{"formula": "trigonal carborundum (SiC)", "sg": "P3m1, #156", "case": "+1% axial strain in the [11̄00] direction", "xc": "PBEsol", "remark": "without LO-TO splitting", "highest Γ-point phonon frequency [1/cm]": 909, "experiment": "unstrained SiC (3C (zinc blende), F-43m): highest zone-centre phonon 797.5 cm⁻¹ (292 K, FTIR reflectance)"}
{"formula": "rhombohedral TiCrC₂", "sg": "R3̄m, #166", "xc": "PET-OMat-S (machine-learned potential)", "remark": "without LO-TO splitting", "highest Γ-point phonon frequency [1/cm]": 690}
{"formula": "RbLuS2", "sg": "R-3m", "xc": "PET-OMAD-S (machine-learned potential)", "remark": "without LO-TO splitting", "highest Γ-point phonon frequency [1/cm]": 267}
{"formula": "trigonal GaAl₂SbP₂", "sg": "P3m1, #156", "xc": "PBEsol", "remark": "without LO-TO splitting", "highest Γ-point phonon frequency [1/cm]": 425}
{"formula": "tetragonal ordered In₀.₂₅Ga₀.₇₅P", "sg": "P4̄m2, #115", "xc": "PBEsol", "remark": "without LO-TO splitting", "highest Γ-point phonon frequency [1/cm]": 368}
{"formula": "chalcopyrite copper indium disulfide", "sg": "I4̄2d, #122", "xc": "PET-OMAD-S (machine-learned potential)", "remark": "without LO-TO splitting", "highest Γ-point phonon frequency [1/cm]": 313, "experiment": "highest zone-centre phonon 328 cm⁻¹ (infrared spectroscopy)"}
{"formula": "TaVC", "sg": "P3m1", "xc": "PBE", "remark": "without LO-TO splitting", "highest Γ-point phonon frequency [1/cm]": 649}
{"formula": "wurtzite ZnS", "sg": "P63mc", "case": "+1% uniaxial strain along [0001]", "xc": "PW91", "remark": "without LO-TO splitting", "highest Γ-point phonon frequency [1/cm]": 322, "experiment": "unstrained ZnS (F-43m): highest zone-centre phonon 276.9 cm⁻¹ (inelastic neutron scattering at room temperature)"}
{"formula": "rhombohedral lithium metaarsenate (LiAsO₃)", "sg": "R3̄c, #167", "xc": "PBEsol", "remark": "without LO-TO splitting", "highest Γ-point phonon frequency [1/cm]": 881}
{"formula": "cubic digold sulfide (Au₂S)", "sg": "Pn3̄m, #224", "xc": "PBEsol", "remark": "without LO-TO splitting", "highest Γ-point phonon frequency [1/cm]": 410}
{"formula": "hexagonal zinc telluride", "sg": "P6₃mc, #186", "case": "biaxially strained by -3.6% in the (0001) plane", "xc": "PBEsol", "remark": "without LO-TO splitting", "highest Γ-point phonon frequency [1/cm]": 198, "experiment": "unstrained ZnTe (F-43m): highest zone-centre phonon 176.8 cm⁻¹ (inelastic neutron scattering at room temperature)"}
{"formula": "hexagonal TiMoHfC", "sg": "P6₃mc, #186", "xc": "MACE-MPA-0 (machine-learned potential)", "remark": "without LO-TO splitting", "highest Γ-point phonon frequency [1/cm]": 504}
{"formula": "cubic vanadium(II) oxide (VO)", "sg": "Pm3̄m, #221", "xc": "PBEsol", "remark": "without LO-TO splitting", "highest Γ-point phonon frequency [1/cm]": 562}
{"formula": "HfZr2TiN4", "sg": "I-4m2", "xc": "PBEsol", "remark": "without LO-TO splitting", "highest Γ-point phonon frequency [1/cm]": 554}
{"formula": "C11b Ti₂Pd", "xc": "MACE-MPA-0 (machine-learned potential)", "remark": "without LO-TO splitting", "highest Γ-point phonon frequency [1/cm]": 322}
{"formula": "rock-salt magnesium monoxide", "case": "biaxially strained by -1% in the (110) plane", "xc": "PBEsol", "remark": "without LO-TO splitting", "highest Γ-point phonon frequency [1/cm]": 424, "experiment": "unstrained MgO (rocksalt, Fm-3m): highest zone-centre phonon 396 cm⁻¹ (single crystal, 300 K, infrared spectroscopic ellipsometry)"}